Calculations on rock salt CaTe (space group Fm-3m) (biaxially strained by -3.6% in the (001) plane) with PET-OMat-S (machine-learned potential) yield a volume of 30.9 Å³/atom. Measurements on unstrained CaTe (Fm-3m) find a volume of 31.93 Å³/atom (diffraction).
With GGA-PBEsol, we obtain for Ta2NbAsB2 (space group Amm2) a volume of 14.1 Å³/atom.
With r²SCAN+SOC, we obtain for Ti3In intermetallic (space group P4/mmm) a volume of 18.1 Å³/atom.
With EAM (force field), we obtain for ZrAuAl intermetallic (space group F-43m) a volume of 22.7 Å³/atom.
Calculations on Ta4Ge3P (space group C2) with r²SCAN+SOC yield a volume of 17.2 Å³/atom.
Calculations on Sr2YSbO6 (space group C2/m) with r²SCAN yield a volume of 14.1 Å³/atom.
With LDA, we obtain for HfTi2N2 (hafnium titanium nitride) (space group Immm) (under 10 GPa pressure) a volume of 11.4 Å³/atom.
With MACE-MPA-0 (machine-learned potential), we obtain for Mg4RhCu (space group I422) a volume of 18.5 Å³/atom.